At the hybrid DFT (HSE06) level, CuCo3Ni2 (Amm2) (remark: doubtful: it includes the strain energy of another functional's geometry) shows an E_f of 0.01 eV atom⁻¹. According to LAK, fcc platinum (uniaxial strain ∥ [001]: -1.2%) has an average volume per atom of 16.0 Å³ per atom. In experiments on unstrained Pt (Fm-3m), the volume is 15.08 Å³/atom (diffraction). At the DFT (r2SCAN) level, UAs (P63/mmc) (started as NiAs type) (remark: doubtful: the cell isn't fully relaxed) shows a bulk modulus B_0 of 55 GPa. Measurements on UAs (6-coordinated, Fm-3m) find a bulk modulus of 100.7 GPa. At the r2SCAN+D3(BJ) level, C6F4Br2 (#14) shows an average Br-site bond length (first coordination sphere) of 1.868 Å. At the mBEEF level, CoMnS3 (#11) shows a N(E) within ~0.2 eV of E_F of 0.413 states/eV per atom, a spin polarisation near the Fermi level of -35.40 % and a maximum local spin moment of 2.651 Bohr magnetons. According to r2SCAN+D3(BJ)-ATM, C8H6N2O2Se4 (P-1) (on the lattice of C8H6N2O2S4) has a m_e* of 0.56 m_e. At the DFT (LDA) level, Hf3IrHg2Al3 (P-62m) (at 12 GPa) shows a N(E) within ~0.2 eV of E_F of 0.333 states/eV per atom. At the MACE-MPA-0 (machine-learned potential) level, Cr13CoIr2 (#123) shows an E_f of 0.06 eV atom⁻¹.